crystal  symmetry  case  measured  theory  remark  result
AuS  No. 14  -  -  r2SCAN  -  S-site bond length averaged over the 3 nearest neighbours 2.366 Å
triclinic Mg2V2O7  -  -3% isotropic strain within the (001) plane  -  PBEsol  -  strain energy per atom 12.13 meV per atom; average in-plane normal stress (+ tensile, − compressive) -5.420 GPa
CeGd2In3  No. 123  -  -  HSE06  -  mean density of states in a window of roughly ±0.2 eV centred on E_F 0.543 states/eV per atom; spin polarization near E_F 33.39 %; maximum local spin moment 7.371 μ_B
NbSn2S5Se  No. 156  -  -  PBEsol+DMFT  -  maximum long-time d-shell magnetic moment in the paramagnetic phase 0.243 μ_B; largest instantaneous d-shell magnetic moment 1.700 μ_B; quasiparticle mass enhancement 1/Z 1.173
face-centered cubic Zr  -  -  Zr (Im-3m): volume 23.72 Å³/atom (diffraction)  N12  -  volume per atom 23 A^3/atom
Na2ScBiSe2S2  P2/m  -  -  LAK  -  lowest photon energy hν with α ≥ 10 μm⁻¹ 2.835 eV; reflectivity R(λ = 589 nm) 24.70 %; optical constant n at 589 nm 2.976; 589 nm extinction coefficient 0.000; optical constant n at 193 nm 0.998; 193 nm extinction coefficient 2.011
SbSeO  I4/mmm  -  -  LAK  -  volume per atom 20 A^3/atom
Ti5CN4  No. 166  -  -  MACE-MPA-0 (machine-learned potential)  -  ΔE_f -1.6 eV/atom
BaSrSn2Br12  No. 166  -  -  SevenNet-0 (machine-learned potential)  doubtful: it relaxed to a cell whose proportions differ from the given one's by over 8%  ΔE_f -1.3 eV/atom
TiSeTe  No. 11  at the lattice parameters of HfSeTe  -  r2SCAN+D3(BJ)  -  ⟨d_NN⟩ 2.659 Å; Ti-site bond length averaged over the 6 nearest neighbours 2.707 Å
Hf2TlC MAX phase  -  -  -  PET-OMat-S (machine-learned potential)  -  volume per atom 18 A^3/atom
Ti2W3Ni  C2  at 2 GPa  -  MACE-MPA-0 (machine-learned potential)  doubtful  volume per atom 15 A^3/atom
NbSiSe  P4/nmm  -0.8% biaxial strain in the (001) plane  -  LDA  -  mean density of states in a window of roughly ±0.2 eV centred on E_F 0.446 states/eV per atom
MoPt4  No. 87  ε_biax = +2.4% in the (001) plane, all other strains zero  -  PET-MAD-S 1.6 (machine-learned potential)  -  strain energy per atom 27.38 meV per atom; average in-plane normal stress (+ tensile, − compressive) 11.44 GPa
GdKSe2  No. 166  -  -  HSE06  -  maximum local spin moment 6.872 μ_B
C2H6Zn  No. 14  pressure: 2 GPa  -  rVV10  -  calculated band gap 4.0 eV